[an independent-particle absorption spectrum (r2SCAN, shifted to HSE06's gap)] CuRbTe3Ti (C2221) (remark: by direct transitions alone, 0.26 eV above the indirect gap): absorption onset (α = 1 μm⁻¹) = 1.66 eV
[DFT (r2SCAN)] GdCo3B2 (P6/mmm): volume per atom = 10.8 Å3/atom; vs measured: volume 11.29 Å³/atom (diffraction)
[r2SCAN+D4] AlO4W (C2/m): theoretical density = 7.73 g cm⁻³, energy above the convex hull of competing phases = -19 meV atom⁻¹; vs measured: density 7.69 g/cm³ (single crystal)
[r2SCAN+rVV10] Mn4CrO5(OH)5 (Cm) (remark: the magnetic order is undecided): net magnetization = 0.15 μB/atom